First-principles data

TlIn3I2Br2 (P21/m) by r²SCAN+rVV10 -> formation energy from the elements -0.68 eV atom⁻¹
calcium thiocyanate (Ca(SCN)2) (No. 71) by r²SCAN+rVV10 -> magnetic moment 0.00 μB/atom
Sr2Mg14Cd3 (R-3m) by DFT-r2SCAN -> integrated solar absorptance A_sol of an optically flat surface 23 %, quasi-static Q_LSPR (−ε1/ε2) at 350 nm 2.33, optical reflectance for 350 nm light 78 %, T_vis (daylight, 10 nm thick film) 22 %, reflectance contrast between polarisations at 350 nm 2 points, plasma frequency anisotropy ωp,mid/ωp,max along the principal axes 1
CaAu2O4 (I41/a) by DFT-HSE06 -> V/N 13.0 Å³/atom [measured: volume = 12.86 Å³/atom (diffraction)]
InAuCs2P2 (No. 72), temperature: 300 by Boltzmann equation in PET-MAD, on a structure that the potential relaxed and DFT didn't -> Tr(κL)/3 at 300 K (BTE, ML interatomic potential) 0.84 W/m-K, highest principal lattice thermal conductivity at 300 K from the Peierls–Boltzmann equation with a machine-learned force field 1.03 W/m-K, lowest directional lattice thermal conductivity at 300 K from the Boltzmann transport equation with a machine-learning interatomic potential 0.48 W/m-K, MLIP-based Boltzmann-transport lattice thermal conductivity anisotropy (highest/lowest direction) at 300 K 2.12, κL,avg (300 K, isotopically pure, BTE, MLIP) 0.84 W/m-K, mean ratio of phonon linewidth to phonon frequency at 300 K from the Boltzmann equation with MLIP force constants 2.9 %
antifluorite dirhodium phosphide by DFT-r2SCAN -> plasma energy ħω_p (r2SCAN) 6.85 eV, 300 K resistivity of 8-nm-wide square nanowires calculated with the r²SCAN functional 15.9 uOhm cm, phonon contribution to the electrical resistivity at 77 K (Ziman formula) 0.51 uOhm cm, r2SCAN phonon-limited TCR at 300 K 0.38 % per K, τ_Drude (300 K, r2SCAN) 26.5 fs, ratio of the largest to the smallest principal resistivity calculated with r2SCAN 1
Sr3Al4Si2 (P-3m1) by DFT-r2SCAN -> calculated density 3.03 g/cm^3, decomposition energy (negative if stable) 35 meV atom⁻¹, crystal binding energy relative to isolated atoms 3.61 eV atom⁻¹, DOS at EF 0.40 per eV per atom
AuRb2F (No. 140) by r²SCAN+rVV10 -> calculated Kane energy parameter of the lowest vertical band-to-band transition 5.90 eV, calculated blueshift of the optical absorption onset from the electronic band gap 0.00 eV
Sb2As2S5I2 (No. 5) by r²SCAN+rVV10 -> V/N 28.3 Å³/atom
BiCdBaP (No. 129) by r²SCAN+rVV10 -> V/N 29.2 Å³/atom
Pd3Ba4Si2P3 (No. 146) by DFT-r2SCAN -> V/N 24.2 Å³/atom
NiNa3Ge3 (No. 63) by a sum over the Fermi surface (r²SCAN on LDA's structure, without spin-orbit coupling) -> resistivity × electron MFP, worst axis 379.6 10⁻¹⁶ Ω m², spin polarization P of the electric current (P < 0 for minority spin) 0.0 %